DFT results

LiMgN (space group P42/mmc, no. 131), start: r²SCAN
functional: GW (G0W0@r²SCAN)
calculated electronic band gap: 4.17 eV
measured: LiMgN (alloy, Fm-3m): band gap 3.3 eV

K5I4 (space group C2/m, no. 12)
functional: r²SCAN+rVV10
net spin moment: 0.00 Bohr magnetons per atom

Os2BeSi (space group Fm-3m)
functional: DFT-PBE
formation energy per atom: -0.28 eV atom⁻¹

NaCd2Bi2 (space group P-3m1, no. 164)
functional: DFT-r2SCAN
formation energy per atom: -0.16 eV atom⁻¹

Cs3Tl2Cl5 (space group P4/mmm)
functional: r²SCAN+rVV10
volume per atom: 31.2 Å³ per atom

V2O2(OH)3 (space group Cm)
functional: r²SCAN+U+rVV10
largest site-resolved magnetic moment: 1.43 μ_B
μ_0M: 0.41 T
energy gain of the FM state over the most stable alternative spin configuration: 1 meV per magnetic atom

Sr3Tm2S6 (space group R-3c, no. 167)
functional: DFT-HSE06
remark: 4f levels left out
calculated direct gap E_g^dir: 3.23 eV

Li2W2O7 (space group Imm2, no. 44)
functional: DFT-PBE
volume per atom: 35.4 Å³ per atom
measured: Li2W2O7 (P-1): volume 12.26 Å³/atom (diffraction)